First-principles data

At the LDA+U level, O6Pb2SnTi (P4mm) shows a calculated bandgap of 1.96 eV.

At the GGA-PBEsol level, Hf3TiO8 (I-42m) (at 16 GPa) shows an atomic volume of 10.1 Å³/atom.

According to rev-vdW-DF2, Ge3Se3SnTe (Pm) ((001) biaxial strain, ε = -1.5%) (remark: doubtful) has an E_strain of 2.911 meV atom⁻¹.

At the r2SCAN meta-GGA level, Ge2Pd6Si (P-6) shows an atomic volume of 14.8 Å³/atom.

At the GGA-PBE level, N7V2W5 (Amm2) (+4.5% shear deformation between [010] and [001]) shows a mean density of states in a window of roughly ±0.4 eV centred on EF of 0.508 states/eV per atom, an E_strain of 14.52 meV atom⁻¹ and a shear stress τ of 10.38 GPa.

According to GGA-PBE, MnO4W (Cmmm) (in the unit cell of CrMnO4) has a magnetic moment of 0.41 μB/atom.

At the CHGNet 0.3.0+D3(BJ) (machine-learned potential) level, 19H-silicon carbide (+2.4% biaxial strain in (0001), no Poisson relaxation) shows an E_strain of 16.68 meV atom⁻¹ and a mean biaxial stress (tension positive) of 10.04 GPa.

According to GGA-PBEsol, sulfur (Pm-3m) (P = 4.5 GPa) (remark: doubtful) has a relative enthalpy ΔH vs. the P3221 polymorph of 232.8 meV atom⁻¹.

At the GGA-PBEsol level, O6RuSnSr2 (I4/m) (P = 10 GPa) shows an atomic volume of 12.0 Å³/atom.

At the PET-OMat-S+D3(BJ) (machine-learned potential) level, Sc2Se3 (R-3m) shows an incompressibility of 39 GPa.

At the HSE06@PBE level, BGaNP (P-6m2) shows a calculated bandgap of 1.38 eV.

In experiments on Na3Sb (P63/mmc) at ambient pressure, the volume is 29.48 Å³/atom (diffraction). According to PBE+D3(BJ), Na3As-type sodium antimonide (P = 2 GPa) has an atomic volume of 25.9 Å³/atom.

According to GGA-PBE, CdHgTe3Zn (P3m1) (+1.6% uniaxial deformation along [11-20]) has an atomic volume of 34.4 Å³/atom.

At the GFN1-xTB (tight binding) level, AsIn2P (P-4m2) ((001) biaxial strain, ε = -1.2%) shows a lowest optical phonon frequency at Γ (imaginary shown as negative) of 29.71 1/cm.

According to WC, O4TiV (I-4m2) (F222 before optimization) (remark: doubtful: it includes the strain energy of another functional's geometry) has a total-energy difference E − E_I-4m2 of 0.07 meV atom⁻¹.

At the PBE+D3(BJ) level, MoS4Se4W3 (P-6m2) shows a lattice constant a of 3.214 angstrom, a c-axis lattice parameter of 24.88 angstrom, a density of 8.141 g/cc and an average nearest-neighbor distance of 2.471 angstrom.

At the DFT-LDA level, Al2Ir (P4/mmm) shows a mean density of states in a window of roughly ±0.2 eV centred on EF of 0.312 states/eV per atom and an average Fermi velocity of 8.686 10⁵ m/s.

According to optB86b-vdW, an isolated sheet of BaSe2SnTe has a mean density of states in a window of roughly ±0.2 eV centred on EF of 1.274 states/eV per atom.

According to PW91, an isolated sheet of ReS2Se2V (uniaxially strained in-plane by -1%, normal to a shortest lattice vector) (remark: doubtful) has a CBM depth below vacuum of 4.21 eV.

At the CHGNet 0.3.0 (machine-learned potential) level, Al3C5Hf3 (P6_3/mmc) ((0001) biaxial strain, ε = -2%) shows an atomic volume of 11.8 Å³/atom.

At the RPBE level, TaGe (F-43m) shows an atomic volume of 25.7 Å³/atom.

In the lab, CoFe (Pm-3m) shows a volume of 11.66 Å³/atom (diffraction). According to GGA-PBE, CsCl-type CoFe has an atomic volume of 11.5 Å³/atom.

At the PET-OMat-S (machine-learned potential) level, N4NbW2Zr (Pmm2) ((001) biaxial strain, ε = -1%) shows an E_strain of 3.881 meV atom⁻¹ and a mean biaxial stress (tension positive) of -5.808 GPa.

At the DFT-LDA level, GeO4Sn (C2) (remark: doubtful) shows a hole effective mass (harmonic mean over directions) of 4.894 m_e.